First-principles data

Within r2SCANh, CuMg$_{22}$InMo$_{8}$N$_{32}$ (space group #8) is found to have a computed band gap of 2.24 eV.

Within r2SCAN+rVV10, Na$_{2}$SrPbSnTeSe$_{3}$ (space group #160) is found to have a computed band gap of 1.33 eV.

Within DFT-HSE06, ZnSeCl (space group #164) is found to have a computed band gap of 2.24 eV.

TlSc$_{13}$Te$_{20}$ (space group #12) was studied in DFT-HSE06, where its computed band gap equals 0.97 eV.

SiSe2 (space group P21/c) was studied in HSE06+D3, where its computed band gap equals 3.01 eV. In experiments on SiSe2 (phase not stated), the band gap is 2.4 eV.

Within DFT-HSE06, RbSrGa(PO₄)₂ (space group C222) is found to have a computed band gap of 5.95 eV.

Within DFT-HSE06, Si$_{3}$O$_{3}$(PO$_{4}$)$_{2}$ (space group #2) is found to have a computed band gap of 7.53 eV.

NbS$_{2}$Br$_{2}$ (space group #12) was studied in G0W0 with spin-orbit coupling, where its computed band gap equals 2.81 eV.

KSr$_{3}$SbO$_{6}$ (space group #167) was studied in DFT-r2SCAN, where its computed band gap equals 3.51 eV.

(NH$_{4}$)$_{4}$KMgZn$_{6}$In$_{2}$F$_{21}$ (space group #1) was studied in DFT-r2SCAN, where its computed band gap equals 3.79 eV.

AlSi$_{29}$C$_{29}$N (space group #157) was studied in DFT-HSE06, where its computed band gap equals 2.61 eV.

Within DFT-r2SCAN, Zr$_{12}$As$_{13}$ (space group #10) is found to have a computed band gap of 0.00 eV.

Within DFT-HSE06, Sc$_{2}$TeO$_{6}$ (space group #136) is found to have a computed band gap of 4.43 eV.

Lu$_{2}$MgSiO$_{6}$ (space group #14) was studied in G0W0 with spin-orbit coupling, where its computed band gap equals 8.53 eV.

Within DFT-HSE06, RbSbTe$_{2}$ (space group #119) is found to have a computed band gap of 1.56 eV.

Within DFT-r2SCAN, Mg8Ni15RuIn8 (space group F-43m) is found to have a computed band gap of 0.00 eV.

Within DFT-PBEsol, Ba3Ge4 (space group P42/mnm) is found to have a computed band gap of 0.15 eV.

Within DFT-HSE06, Cs$_{5}$SbO$_{5}$ (space group #33) is found to have a computed band gap of 2.30 eV.

SrCaHf$_{2}$O$_{6}$ (space group #31) was studied in evGW0, where its computed band gap equals 7.10 eV.

BaBPO5 (space group P3221) was studied in DD-r2SCANH with spin-orbit coupling, where its computed band gap equals 9.70 eV.

MgInAl$_{2}$AsSe$_{4}$ (space group #1) was studied in DFT-HSE06, where its computed band gap equals 2.79 eV.

CuNbO$_{3}$ (space group #161) was studied in r2SCANh, where its computed band gap equals 1.64 eV. Measurements on CuNbO3 (C2/m) find a band gap of 2.0 eV (approximate value).

Within r2SCAN+rVV10, Mg$_{2}$V$_{2}$O$_{7}$ (space group #147) is found to have a computed band gap of 2.34 eV.

BaMg2Ga2N4 (space group P4/m) was studied in r2SCANh, where its computed band gap equals 2.86 eV.

Ba$_{2}$As$_{2}$O$_{7}$ (space group #15) was studied in DFT-HSE06, where its computed band gap equals 5.73 eV.

Within DFT-HSE06, NaBa3PS3Br4 (space group P63) is found to have a computed band gap of 3.23 eV.

La$_{4}$Ti$_{3}$O$_{12}$ (space group #14) was studied in DFT-r2SCAN, where its computed band gap equals 3.27 eV. As measured, La4Ti3O12 (R-3) has a band gap of 3.95 eV (powder, diffuse reflectance onset).

K$_{3}$Sc$_{3}$Po$_{2}$Se$_{4}$ (space group #12) was studied in DFT-HSE06, where its computed band gap equals 1.83 eV.

Within r2SCAN+rVV10, SiTe$_{2}$ (space group #122) is found to have a computed band gap of 1.17 eV.

Cu$_{3}$Ga$_{2}$IrO$_{6}$ (space group #12) was studied in DFT-HSE06, where its computed band gap equals 2.40 eV.

Within DFT-HSE06, LiWO$_{3}$ (space group #14) is found to have a computed band gap of 1.88 eV.

InGeF$_{7}$ (space group #2) was studied in DFT-HSE06, where its computed band gap equals 5.75 eV.